Computed values

r²SCAN gives ilmenite-type TiZnO3 (R-3) a volume of 10.3 Å³/atom.

r2SCAN+rVV10 gives Sc2Sb (P4/nmm) a volume of 23.0 Å³/atom. Experiment gives Sc2Sb (P4/nmm) a volume of 23.09 Å³/atom (293 K, diffraction).

r²SCAN gives Al2PtFe (P4/mmm) (spin-paired calculation) a volume of 12.9 Å³/atom.

r²SCAN predicts that Ti3N7 (I4/mmm) has a volume of 11.6 Å³/atom.